(010) monoclinic In2Ga2P3Bi surface in Cm, monoclinic, 8.2 Å film | LDA (remark: doubtful: it includes the strain energy of another functional's geometry) | surface energy per unit area 0.59 J/m^2
inverse spinel MgGa2O4 in Imma, neutral Mg vacancy, 28-atom cell | r2SCAN+D3(BJ) | calculated largest energy gap near the Fermi level 2.520 eV | calculated E_gap (HOMO-LUMO) 0.000 eV
HfZrO4 (HZO), 2D sheet | optB88-vdW | electron effective mass m* 1.40 m_e
white tin (tin), substitutional Pb impurity, 12.5% Pb | PBEsol | unit-cell edge length a 5.868 Å | lattice parameter c 3.196 Å | average distance from the impurity site to the 6 nearest atoms 3.166 Å | relative change in mean atomic volume 2.399 %
orthorhombic MgSnGe4O6 in Pmm2, orthorhombic | r²SCAN (remark: doubtful: it includes the strain energy of another functional's geometry) | formation energy referenced to the Pmm2 phases of MgSn5O6 and MgGe5O6 -0.336 meV/atom
(11-20) trigonal Cd3S2Se surface in P3m1, trigonal, 8.5 Å film | HSE06 | electron affinity 4.02 eV
rhombohedral PdPtF6 in R-3, rhombohedral | PBE | average volume per atom 14.4 Å3/atom; vs observed: volume 13.11 Å³/atom (diffraction)
(010) orthorhombic VNbS4 surface in Cmmm, orthorhombic, 16.6 Å film | PBE (remark: doubtful: it includes the strain energy of another functional's geometry) | surface energy per unit area 0.18 J/m^2
orthorhombic CeNi2GaP in Fmm2, orthorhombic | r2SCAN+rVV10+SOC | mean density of states in a window of roughly ±0.4 eV centred on EF 1.332 states/eV per atom
LaLuO3 (lanthanum lutetium oxide), slab model of the (11-20) surface, about 8 Å thick (on the ordered crystal's own axes) | PBE | unit-cell edge length a 5.996 Å | b 6.519 Å | mean distance to the closest neighbouring atom 2.179 Å | thickness t measured between outermost atomic centres 6.017 Å
monoclinic BiSb3Se3Te3 in Pm, monoclinic, 2D sheet, 3 layers | HSE06@PBE (remark: doubtful) | valence band maximum below the vacuum level 4.47 eV
rhombohedral SnHgSeTe in R3m, rhombohedral, 2D sheet, 1 layer | PET-MAD-S 1.6 (machine-learned potential) (remark: doubtful: it includes the strain energy of another functional's geometry) | formation energy from the elements -0.13 eV per atom
MgO, (001) film, about 10 Å thick, with Ge for the outermost Mg | PBEsol | calculated minimum vertical band gap 2.505 eV
AuBiTe4 in P2/m | PBEsol | formation energy from the elements -0.09 eV per atom
MgHgS2 in R3m, (11-20) surface, 4.1 Å film | PET-OMat-S (machine-learned potential) | surface energy per unit area 0.23 J/m^2
monoclinic AlIn2GaN2As2 in P2, monoclinic | r2SCAN+rVV10 (remark: doubtful) | mean density of states in a window of roughly ±0.4 eV centred on EF 0.119 states/eV per atom